At the sX-LDA level, trigonal Cd₂NaCsSb₂ [P3̄m1, no. 164] (remark: doubtful: the gap is so narrow that the bands may be crossed or inverted) shows a computed energy band gap of 0.1 eV. According to HSE06, orthorhombic CuMo [Amm2, no. 38] (on the lattice of MoAg) has a computed energy band gap of 0.0 eV. At the LDA level, monoclinic Sn₃S₄Se₂ [C2/m, no. 12] (-4.5% uniaxial strain along [010]) shows a computed energy band gap of 0.3 eV. According to revTPSS, hexagonal VWTe₄ [P6̄m2, no. 187] has a computed energy band gap of 0.0 eV. According to TASK, triclinic Ca₈BaAs₂P₄ [P1, no. 1] has a computed energy band gap of 2.5 eV. According to DD-r²SCANH, vacancy-ordered double perovskite Cs₂TeBr₆ has a computed energy band gap of 3.7 eV. Experimentally, it has an optical gap of 2.2 eV (optical). At the HISS level, monoclinic Ni₅Co₃ [P2/m, no. 10] (remark: doubtful: the cell isn't fully relaxed) shows a computed energy band gap of 0.0 eV. According to HSE06, SnWS4 [P1] has a computed energy band gap of 0.0 eV. According to DSH+SOC, triclinic CuC₂NH₂Br [P1̄, no. 2] has a computed energy band gap of 3.5 eV. At the LDA+SOC level, PoO2 [Fm-3m] shows a computed energy band gap of 1.2 eV. At the HSEsol level, tetragonal BaSO₄ [I4₁/amd, no. 141] shows a computed energy band gap of 7.2 eV. According to HSE06, monoclinic Cu₃TlO₂ [P2, no. 3] has a computed energy band gap of 1.0 eV.